Calculated properties

1. Ba6P3N in R-3: r2SCAN+rVV10 volume 36.3 Å³/atom
2. Hg11Ga4As4Br16 in C2/m, #12: r2SCAN+rVV10 volume 31.9 Å³/atom [experimental value: volume = 31.84 Å³/atom (diffraction)]
3. simple cubic tin: r2SCAN volume 28.5 Å³/atom [experimental value: Sn (I41/amd): volume = 27.06 Å³/atom (298 K, diffraction)]
4. Li4Ni3Mn3Te2O16 in Cm: r2SCAN+U volume 10.2 Å³/atom
5. C8H8N2Br2 in C2/m: r2SCAN+rVV10 volume 11.6 Å³/atom [experimental value: volume = 12.27 Å³/atom (295 K, diffraction)]
6. Ni2Pt5Ge in Pbam, #55: r2SCAN volume 14.2 Å³/atom
7. SrCr2PaO8 in I-4m2, #119: r2SCAN+U volume 13.9 Å³/atom
8. K2ZrBr2Cl4 in C2/m, #12: r2SCAN+rVV10 volume 29.1 Å³/atom
9. CaCuO2 in P4/mmm: r2SCAN volume 11.6 Å³/atom
10. CuC4ONH7Cl in C2/m, #12: r2SCAN+rVV10 volume 10.0 Å³/atom [experimental value: volume = 10.60 Å³/atom (100 K, diffraction)]
11. BaPt2Ga4 in Immm, #71: r2SCAN volume 19.2 Å³/atom
12. C17H18OS2 in Iba2: r2SCAN+rVV10 volume 9.9 Å³/atom
13. CoPt3 in Imm2, #44: r2SCAN volume 14.6 Å³/atom [experimental value: CoPt3 (Pm-3m): volume = 14.06 Å³/atom (diffraction)]
14. LuNi4Au in F-43m, #216: r2SCAN volume 13.4 Å³/atom
15. Cu2ZnSe3 in Cc, #9: r2SCAN volume 21.0 Å³/atom
16. Y2RuPtC in P4/mmm, #123: r2SCAN volume 18.5 Å³/atom
17. Pd2Pt4Bi in C2/m, #12: r2SCAN volume 16.4 Å³/atom
18. AcAgOSe in P4/nmm, #129: r2SCAN volume 21.4 Å³/atom
19. Ca3MgIn12 in P4/mmm, #123: r2SCAN volume 25.3 Å³/atom
20. KSn(C2O4)F in P21/c, #14: r2SCAN+rVV10 volume 14.3 Å³/atom [experimental value: volume = 15.36 Å³/atom (273 K, diffraction)]
21. Cr3NiIr4 in I4/mmm, #139: r2SCAN volume 13.2 Å³/atom
22. Sr2MgCu4Ge3 in P-4m2: r2SCAN volume 18.9 Å³/atom
23. Ca2Au7Ge in P-4m2, #115: r2SCAN volume 21.1 Å³/atom
24. SrTh(PO4)2 in C2: r2SCAN volume 13.8 Å³/atom